Experimentally, PtSe2 (P-3m1) has a density of 9.53 g/cm³.
Q: What does r²SCAN+rVV10 give for platinum(IV) selenide [No. 166]?
A: The a is 3.708 angstrom, the c lattice constant is 33.20 angstrom, the D_calc is 8.896 g/cm^3, the mean NN distance is 2.510 angstrom and the average interlayer spacing is 5.533 angstrom.

Task: estimate the DFT-r2SCAN result for Ni substituting for Pt (site 2 of 5) in VPt12Zn3 [P4/mmm] (8.33% Ni).
Answer: a 3.894 angstrom, c lattice constant 15.26 angstrom, avg. dopant–NN distance (12 neighbors) 2.679 angstrom and ΔV_atom/V_atom -2.018 %

Q: What does DFT-PBEsol give for I2O8U [No. 14]?
A: The a is 4.162 angstrom, the lattice parameter b is 16.08 angstrom and the c lattice constant is 5.753 angstrom.

Q: What does DFT-r2SCAN give for CInSc2 [No. 166]?
A: The a is 3.350 angstrom and the c lattice constant is 22.96 angstrom.

Q: What does DFT-r2SCAN give for an indium-on-zinc substitution in HgMg2Te4Zn [No. 115] (1 in 4)?
A: The a is 4.591 angstrom, the c lattice constant is 12.77 angstrom, the avg. dopant–NN distance (4 neighbors) is 2.903 angstrom and the ΔV_atom/V_atom is 2.210 %.

Task: estimate the DFT-r2SCAN result for a selenium-on-tellurium substitution in Ca3NTe [No. 166] (1 in 7).
Answer: a 6.862 angstrom, c lattice constant 8.398 angstrom, avg. dopant–NN distance (12 neighbors) 3.412 angstrom and ΔV_atom/V_atom -0.411 %

Task: estimate the DFT-r2SCAN result for a chromium-on-vanadium substitution (6-fold site) in HfNbO8V2 [No. 8] (1 in 6).
Answer: a 12.55 angstrom, lattice parameter b 3.862 angstrom, c lattice constant 6.639 angstrom, avg. dopant–NN distance (6 neighbors) 1.998 angstrom and ΔV_atom/V_atom -0.249 %

Task: estimate the DFT-PBEsol result for a copper-on-tin substitution in NiAs-type PtSn (1 in 16).
Answer: a 4.095 angstrom, c lattice constant 5.446 angstrom, avg. dopant–NN distance (6 neighbors) 2.686 angstrom and ΔV_atom/V_atom -1.226 %

Q: What does DFT-r2SCAN give for Ag4Au3 [No. 12]?
A: The a is 13.93 angstrom, the lattice parameter b is 2.825 angstrom, the c lattice constant is 7.081 angstrom, the D_calc is 13.63 g/cm^3, the mean NN distance is 2.778 angstrom and the cell angle beta (conventional cell) is 116.7 °.

As measured, WO3 (P4/ncc) has a = 5.288, c = 7.863 Å (diffraction).
Q: What does DFT-r2SCAN give for tetragonal tungstia [No. 130]?
A: The a is 5.221 angstrom and the c lattice constant is 7.945 angstrom.

Q: What does DFT-r2SCAN give for a bromine-on-oxygen substitution in pyrite-type iridium(IV) oxide (6.25% Br)?
A: The a is 4.981 angstrom, the avg. dopant–NN distance (3 neighbors) is 2.232 angstrom and the ΔV_atom/V_atom is 6.172 %.

Task: estimate the DFT-HSE06 result for a molybdenum-on-nickel substitution in 2H-barium nickel trioxide (25% Mo).
Answer: a 5.721 angstrom, c lattice constant 4.955 angstrom, avg. dopant–NN distance (6 neighbors) 1.918 angstrom and ΔV_atom/V_atom 6.593 %

Task: estimate the DFT-r2SCAN result for Cd2GeP4Si [No. 82].
Answer: a 5.727 angstrom and c lattice constant 10.65 angstrom

Task: estimate the DFT-r2SCAN result for a nickel-on-gold substitution in sodium aurate [No. 63] (1 in 8).
Answer: a 3.545 angstrom, lattice parameter b 11.20 angstrom, c lattice constant 5.816 angstrom, avg. dopant–NN distance (4 neighbors) 1.826 angstrom and ΔV_atom/V_atom -1.631 %

Q: What does DFT-r2SCAN give for Ni substituting for Si (site 2 of 2) in YSi3 [I4/mmm] (1 in 24)?
A: The a is 7.198 angstrom, the c lattice constant is 10.79 angstrom, the avg. dopant–NN distance (5 neighbors) is 2.401 angstrom and the ΔV_atom/V_atom is -1.002 %.

Task: estimate the DFT-PBEsol result for a strontium-on-yttrium substitution in ThSi2-type yttrium disilicide (1 in 10).
Answer: a 3.956 angstrom, c lattice constant 14.54 angstrom, avg. dopant–NN distance (12 neighbors) 3.113 angstrom and ΔV_atom/V_atom 1.433 %

Experiment gives V2O5 (orthorhombic, Pmmn) a density of 3.352 g/cm³ (298 K).
Task: estimate the HSE06+D3 result for divanadium pentoxide [No. 12].
Answer: a 11.31 angstrom, lattice parameter b 3.543 angstrom, c lattice constant 4.564 angstrom, D_calc 3.303 g/cm^3, mean NN distance 1.679 angstrom and cell angle beta (conventional cell) 89.11 °

Task: estimate the DFT-r2SCAN result for a silicon-on-gallium substitution (site 3 of 3) in AlAsGa3P3 [No. 25] (1 in 12).
Answer: a 3.882 angstrom, lattice parameter b 3.895 angstrom, c lattice constant 10.99 angstrom, avg. dopant–NN distance (4 neighbors) 2.338 angstrom and ΔV_atom/V_atom -0.649 %

Task: estimate the DFT-r2SCAN result for LaYBi2 [R-3m].
Answer: a 4.596 angstrom, c lattice constant 22.45 angstrom, D_calc 7.834 g/cm^3, mean NN distance 3.220 angstrom and min. internuclear distance 3.193 angstrom

Q: What does DFT-r2SCAN give for an aluminum-on-cobalt substitution in D019 Co3W (1 in 18)?
A: The a is 5.081 angstrom, the c lattice constant is 4.130 angstrom, the avg. dopant–NN distance (12 neighbors) is 2.566 angstrom and the ΔV_atom/V_atom is 1.218 %.

Task: estimate the DFT-PBEsol result for Ag substituting for Pt (next to 8 Pt and 4 V) in VCrPt6 [P4/mmm] (1 in 24).
Answer: a 3.871 angstrom, c lattice constant 7.738 angstrom, avg. dopant–NN distance (12 neighbors) 2.742 angstrom and ΔV_atom/V_atom 0.327 %

Task: estimate the r²SCAN+D3(BJ) result for Sb substituting for W (site 2 of 4) in W2STe3 [Pm] (25% Sb).
Answer: a 6.217 angstrom, lattice parameter b 3.438 angstrom, c lattice constant 14.24 angstrom, avg. dopant–NN distance (2 neighbors) 2.589 angstrom and ΔV_atom/V_atom 2.687 %

Task: estimate the DFT-r2SCAN result for a selenium-on-phosphorus substitution (site 2 of 2) in Ga3NP2 [No. 146] (1 in 8).
Answer: a 6.342 angstrom, c lattice constant 17.90 angstrom, avg. dopant–NN distance (4 neighbors) 2.543 angstrom and ΔV_atom/V_atom 2.154 %

In the lab, CeCoGe3 (I4mm) shows a = 4.32 Å (BaNiSn3 type).
Q: What does DFT-r2SCAN give for CeCoGe3 [I4mm]?
A: The a is 4.287 angstrom and the c lattice constant is 9.693 angstrom.